First-principles data

| formula | space group | system | expt. | functional | remark | result |
|---|---|---|---|---|---|---|
| Mn4AgO8 | R-3m | - | - | DFT-PBEsol | - | lattice constant a 5.660 Å; lattice constant c 17.03 Å; density 4.803 g/cm³; mean distance to the nearest neighbour 1.947 Å; shortest distance from Ag to its first shell of neighbours 2.454 Å; longest distance from Ag to its first shell of neighbours 2.454 Å |
| Si5Ge7 | P3 | - | - | DFT (LDA) | - | shear modulus (Hill average) 59.58 GPa; Young's modulus (Hill average) 144.4 GPa; elastic constant C11 172.1 GPa; elastic constant C12 46.80 GPa; elastic constant C13 28.92 GPa; elastic constant C33 199.0 GPa |
| MoAs2 | C2/m | - | a = 9.062, b = 3.296, c = 7.715 Å (monoclinic OsGe2-type, C12/m1 setting, powder XRD, on the paper's own axes) | DFT-r2SCAN | - | density 8.013 g/cm³; mean distance to the nearest neighbour 2.545 Å; lattice constant a 9.071 Å; lattice constant b 3.328 Å; lattice constant c 7.744 Å; β of the conventional cell 119.4 ° |
| AlN | - | uniaxial ε_[0001] = +2%, ε⊥ = 0 | unstrained AlN (adamantine, P63mc): band gap 6.2 eV (300 K) | PBE0 | - | theoretical band gap 6.16 eV |
| YLuAl2O6 | P-3m1 | - | - | DFT-r2SCAN | - | volume 11.5 Å³/atom |
| Ta3NbS8 | - | sheet, +1% biaxial strain in its plane | - | PET-MAD-S 1.6 (machine-learned potential) | - | energy relative to the unstrained cell 2.443 meV/atom; mean in-plane stress, positive in tension 1.196 N/m |
| Ti2LaKO6 | Amm2 | uniaxial ε_[100] = +3%, ε⊥ = 0 | - | DFT-PBEsol | doubtful | electron effective mass 0.67 m_e |
| AlTiI6 | R3 | fixed TiCrI6 cell | - | rVV10 | - | magnetic moment 0.12 μB/atom |